DFT results

PET-OMat-S (machine-learned potential) predicts that ZnSn2HgSe4 (space group P2/m) has a mean atomic volume of 24.8 Å³ per atom. MACE-MPA-0 (machine-learned potential) predicts that ScGaO$_3$ (space group R$\bar{3}$) has a mean atomic volume of 11.1 Å³ per atom. PET-MAD-S 1.6 (machine-learned potential) predicts that YScIn6 (space group P4/mmm) has a mean atomic volume of 23.6 Å³ per atom. GGA-PBEsol gives Zr$_8$Co$_3$Cu (space group C222) (ε$_{biax}$ = +0.5% in the (010) plane) a mean atomic volume of 17.8 Å³ per atom. PET-MAD-S 1.6 (machine-learned potential) predicts that Sn$_3$ZnN$_2$ (space group P6$_3$/mmc) has a mean atomic volume of 16.5 Å³ per atom. HSE predicts that ordered Sc$_{0.25}$Al$_{0.75}$N (space group R3m) (ε$_{biax}$ = -1.5% in the (11$\bar{2}$0) plane) has a mean atomic volume of 11.1 Å³ per atom. r²SCAN predicts that ordered Mo$_{0.5}$W$_{0.5}$Si$_2$ (space group P4/nmm) (ε$_{biax}$ = +1% in the (001) plane) has a mean atomic volume of 13.6 Å³ per atom. PET-MAD-S 1.6 (machine-learned potential) predicts that Hf$_4$B$_2$GeZn (space group P$\bar{6}$m2) has a mean atomic volume of 17.1 Å³ per atom. DFT-LDA predicts that RuCo2Ni2Si10 (space group R3m) has a mean atomic volume of 12.9 Å³ per atom. PET-OMat-S (machine-learned potential) gives Ti$_3$Ru$_4$Zn (space group R$\bar{3}$m) a mean atomic volume of 14.4 Å³ per atom. r²SCAN gives Sr3Cr2O8 (space group R-3m) (+0.75% uniaxial strain along [0001]) a mean atomic volume of 14.0 Å³ per atom. As measured, unstrained Sr3Cr2O8 (R-3m) has a volume of 13.89 Å³/atom (diffraction). CHGNet 0.3.0+D3(BJ) (machine-learned potential) gives HfSn4Se10 (space group P-3m1) a mean atomic volume of 24.5 Å³ per atom.